First-principles data

HfAgCu4 (space group F-43m, cubic) by r2SCAN-L => formation energy per atom -0.13 eV/atom
CuAu2AsS4 (space group I-42m, tetragonal), in the unit cell of CuAu2AsSe4 by r²SCAN => near-Fermi-level density of states (DOS, window half-width ≈ 0.2 eV) 0.283 states/eV per atom
AlB2N2P (space group I-4m2, tetragonal) by TASK => average electron effective mass 0.34 m0
PdNiGe (space group P4/nmm, tetragonal) by HSE06 (remark: without LO-TO splitting) => highest optical phonon frequency at Γ 297 cm⁻¹
Rb2Mg3SiAs4 (space group C222, orthorhombic) by r²SCAN => formation energy per atom -0.70 eV/atom
D022 VAl3, uniaxially strained by -0.8% along [100] by HSE06 => strain energy 0.582 meV/atom, uniaxial stress (+ tensile, − compressive) -1.625 GPa
ordered Be2ZnS1.5Se1.5 (space group P3m1, trigonal) by HSE06 => computed lowest direct band-gap energy E_dir 3.568 eV, hole eff. mass (directional harmonic avg.) 0.469 m0
CuMg2GaS4 (space group I-4, tetragonal) by r²SCAN => formation energy per atom -1.18 eV/atom
Lu10CuAu (space group I4/mmm, tetragonal), uniaxially strained by +1.2% along [001] by PET-OMAD-S (machine-learned potential) => lowest optical-branch frequency at the BZ center (negative for an imaginary mode) 44.12 cm⁻¹
YInGa2N4 (space group I-4, tetragonal) by GW (G0W0 from HSE06) => computed lowest direct band-gap energy E_dir 2.793 eV
Sr2MnO3 (space group Immm, orthorhombic), uniaxially strained by -0.5% along [010] by r2SCAN+rVV10 => near-Fermi-level density of states (DOS, window half-width ≈ 0.2 eV) 0.108 states/eV per atom, spin polarisation near the Fermi level 4.65 %, maximum site-projected spin moment 3.199 μ_B
Y2CuAgSn (space group Amm2, orthorhombic) by PET-OMAD-S (machine-learned potential) => atomic volume 21.6 Å^3/atom
NbMo2Ru9 (space group P-3m1, trigonal) by SevenNet-0 (machine-learned potential) => bulk modulus B_0 271 GPa
RbKSe (space group Pnma) by r2SCAN+D3(BJ)-ATM => formation energy per atom -1.32 eV/atom
ordered Sc2Hf0.5Ti0.5In3 (space group I4/mmm, tetragonal), +1.5% equibiaxial strain in (001) by r²SCAN => lattice parameter a 4.497 angstrom, lattice parameter c 26.01 angstrom, D_calc 6.914 g/cm^3, average distance from each atom to its closest neighbor 3.109 angstrom, shortest Hf–X distance (X in the first shell) 3.077 angstrom, maximum first-shell Hf–neighbour separation r_max 3.180 angstrom
Sr2PdO4 (space group Cmmm) by PBEsol (remark: doubtful) => average high-frequency dielectric constant 4.826, directionally averaged long-wavelength refractive index 2.197
La2CuAuZn4Ge2 (space group Amm2, orthorhombic) by PET-MAD-S 1.6 (machine-learned potential) => polycrystalline transverse sound velocity 2.003 km s⁻¹, θ_D from elastic constants 248.9 K
NbRu3 (space group I4/mmm, tetragonal), in the unit cell of NbAl3 by PBEsol => computed band-gap energy 0.00 eV; vs experiment: unstrained NbRu3 (phase not stated): band gap 0 eV (a metal, no gap)
Y2CuZnSb2O2 (space group P-4m2, tetragonal) by HSE06 => bulk modulus B_0 75 GPa
TaN (space group I41md), +0.8% biaxial strain in the (001) plane by SevenNet-l3i5 (machine-learned potential) => atomic volume 11.1 Å^3/atom; vs experiment: unstrained TaN (P6/mmm): volume 11.31 Å³/atom (diffraction)
Cd3Hg2Se5 (space group R3m), -0.5% biaxial strain in the (10-10) plane by CAM-B3LYP+SOC => computed band-gap energy 2.74 eV
KZrAsO5 (space group C2/c, monoclinic) by AM05 => atomic volume 14.7 Å^3/atom
TaMn4Os (space group F-43m) by PBEsol => near-Fermi-level density of states (DOS, window half-width ≈ 0.2 eV) 0.947 states/eV per atom, Hill-averaged shear modulus G_H 149.7 GPa, VRH Young's modulus 388.4 GPa, elastic stiffness coefficient c11 502.7 GPa, elastic stiffness coefficient c12 226.7 GPa, elastic stiffness coefficient c44 158.2 GPa
NaTlZnS2 (space group C2/m, monoclinic) by LDA => hole eff. mass (directional harmonic avg.) 0.393 m0